First-principles data

Co5NiPt2 (P4/mmm, tetragonal), transition: Curie by PBE force theorem, mean field -> mean-field Curie temperature by the force theorem 1364 K
YFe2Co3 (P6/mmm, hexagonal) by DFT (r2SCAN) -> lead of parallel spins with both orders on one structure 161.7 meV per magnetic atom, change of the lead of parallel spins for each 1% more volume -0.67 meV per magnetic atom, size of the moments with parallel spins over that in the opposed order 1.06
Li2MnAgP2 (P-4m2, tetragonal) by DFT (r2SCAN) -> largest atomic moment 3.86 μB, magnetisation 0.47 T, size of the spin polarisation at Fermi level 100 %, lead of parallel spins over the best other order 48 meV per magnetic atom
CaMgNiH4 (P2_13, cubic) by r²SCAN+rVV10 -> bulk modulus 52 GPa
NiP2 (Pnnm, orthorhombic) by DFT-PBE -> density 4.79 g/cm³, energy above competing phases -32 meV/atom, cohesive energy 4.31 eV/atom, states at Fermi level 0.24 per eV per atom; vs expt.: NiP2 (C2/c): density 4.576 g/cm³ (x-ray)
Ni6Fe3Si3O16 (C2) by DFT (r2SCAN) -> largest atomic moment 3.64 μB, magnetisation 0.69 T, lead of parallel spins over the best other order -87 meV per magnetic atom
ThNI (P-3m1) by r²SCAN+rVV10 -> energy of formation -1.95 eV/atom
inverse weberite MnFeF5·2H2O by r²SCAN+U -> net moment 0.00 μB/atom; vs expt.: saturation moment per atom 0.192 μB (powder, spontaneous moment, low temperature, magnetization)
PtGeF6 (R-3, rhombohedral) by DFT (r2SCAN) -> largest atomic moment 1.39 μB, magnetisation 0.00 T, lead of parallel spins over the best other order -4 meV per magnetic atom
Co2S3 (R-3c, rhombohedral) by DFT (r2SCAN) -> calculated band gap 0.06 eV
Ba3MnRu2O9 (R-3m, rhombohedral) by r²SCAN+U -> net moment 0.07 μB/atom
MnFeBr4 (P2_12_12, orthorhombic) by r²SCAN+U+rVV10 -> volume 25.6 Å³/atom
Mo3Al8 (C2/m) by DFT-PBE -> energy of formation -0.32 eV/atom
CoThI6 (P-1, triclinic) by r²SCAN+U+rVV10 -> density 5.07 g/cm³, energy above competing phases 62 meV/atom
TiNi3 (P63/mmc) by DFT (r2SCAN) -> density 8.16 g/cm³, cohesive energy 5.11 eV/atom, states at Fermi level 0.275 per eV per atom
orthorhombic perovskite CaCrO3 by DFT-PBE -> density 4.38 g/cm³, cohesive energy 5.48 eV/atom, states at Fermi level 0.61 per eV per atom
Ag2BiSe2 (P-3m1) by DFT (r2SCAN) -> volume 24.5 Å³/atom
double perovskite La2NiTiO6 by DFT-PBE -> net moment 0.00 μB/atom
NdAgSb2 (P4/nmm, tetragonal) by r²SCAN+rVV10 -> energy given off on taking up N2 0.30 eV per molecule
Pb2YSbO6 (C2/c, monoclinic) by DFT (r2SCAN) -> volume 14.5 Å³/atom; vs expt.: volume 14.33 Å³/atom (300 K, diffraction)
Li2BaGeS4 (I-42m, tetragonal) by r²SCANh -> calculated least direct gap 3.23 eV, density 3.24 g/cm³, energy above competing phases -24 meV/atom; vs expt.: band gap 3.66 eV (powder), density 3.303 g/cm³ (tetragonal, calculated from X-ray cell)
BiMn4O3(SeO3)3 (P1, triclinic) by DFT (r2SCAN) -> volume 12.3 Å³/atom
Ta4Be2C3N3 (R-3m, rhombohedral) by DFT (r2SCAN) -> net moment 0.00 μB/atom
ordered CsMg0.5Hg0.5F3 (R-3m, rhombohedral) by HSEsol -> energy of formation -2.73 eV/atom
vacancy-ordered double perovskite Rb2SnBr6 by r²SCAN+rVV10 -> volume 33.0 Å³/atom
ThFe3Ni2 (P6/mmm) by DFT (r2SCAN) -> density 9.63 g/cm³, energy above competing phases 90 meV/atom, cohesive energy 4.99 eV/atom, states at Fermi level 0.83 per eV per atom
CrB2O3F2 (Cmc21) by hybrid DFT (HSE06) -> calculated least direct gap 4.37 eV
Sc4ZnGa (P4mm, tetragonal) by DFT (r2SCAN) -> volume 21.4 Å³/atom
Cs5GdS4 (P-42m) by DFT-PBE -> volume 56.1 Å³/atom
Ba2MnTcO6 (Pmn2_1, orthorhombic) by r²SCAN+U -> net moment 0.00 μB/atom
Na2CdSe2 (Iba2, orthorhombic) by hybrid DFT (HSE06) -> calculated least direct gap 2.34 eV, density 3.85 g/cm³, energy above competing phases 13 meV/atom
Ba3MoO6 (P21/c) by DFT (r2SCAN) -> net moment 0.00 μB/atom